Computed values

Crystal; Symmetry; Case; Theory; Result; expt.
orthorhombic SrIn2S4; Fddd; -; HSE06, on r²SCAN's cells; "HSE06 band gap volume deformation potential -1.51 eV; pressure derivative of the energy gap calculated with HSE06 41 meV per GPa"; -
cubic HgAl2S4; Fd-3m; -; r²SCAN+rVV10; formation energy -0.99 eV atom⁻¹; -
tetragonal Cs3Sr2H7; I4/mmm; -; HSEsol; magnetic moment 0.00 Bohr magnetons per atom; -
RbAlO2; Pna21; -; DFT (PBE); cell volume per atom 16.1 Å³/atom; RbAlO2 (Fd-3m): volume 15.47 Å³/atom (diffraction)
monoclinic KCoMnF7; C2/c; -; r²SCAN+U; "maximum atomic magnetic moment μ_max 3.21 μ_B; saturation magnetic polarisation J_s 0.00 T; energy gain of the FM state over the most stable alternative spin configuration -81 meV per magnetic atom"; -
triclinic (ClO2)ClO4; P1; -; r²SCAN+rVV10; "mass density 2.37 g/cm^3; energy above the convex hull of competing phases 223 meV/atom; E_coh 2.35 eV atom⁻¹"; -
cubic AgCu3V4O12; Im-3; -; DFT (PBE); formation energy -1.60 eV atom⁻¹; -
tetragonal Li4Rh2ZnPb; I-42d; -; DFT (PBE); magnetic moment 0.00 Bohr magnetons per atom; -
orthorhombic Sc2GeF8; Cmm2; -; r²SCAN+rVV10; magnetic moment 0.00 Bohr magnetons per atom; -
monoclinic RbFe2Br7; C2; -; r²SCAN+rVV10; "maximum atomic magnetic moment μ_max 3.72 μ_B; saturation magnetic polarisation J_s 0.00 T; energy gain of the FM state over the most stable alternative spin configuration -45.6 meV per magnetic atom"; -
orthorhombic Rb3VO4; Cmc21; NM calculation; DFT (PBE); cell volume per atom 21.5 Å³/atom; -
monoclinic BiO2; C2/c; -; r2SCAN meta-GGA; optical dielectric constant calculated with r2SCAN 6.29; -
NaCaSb; Pnma; -; r2SCAN meta-GGA; "mass density 3.25 g/cm^3; E_coh 2.83 eV atom⁻¹"; -
orthorhombic Cu3SbS4; Pmn21; -; HSEsol; magnetic moment 0.00 Bohr magnetons per atom; -
monoclinic LiAgTe2F10; C2; -; DD-r²SCANH with spin-orbit coupling; DD-r²SCANH E_g(min. direct) − E_g(fundamental) 0.00 eV; -
tetragonal RbMnCrSe2; I-4m2; -; r2SCAN meta-GGA; "maximum atomic magnetic moment μ_max 4.01 μ_B; saturation magnetic polarisation J_s 0.00 T; energy gain of the FM state over the most stable alternative spin configuration -567.6 meV per magnetic atom"; -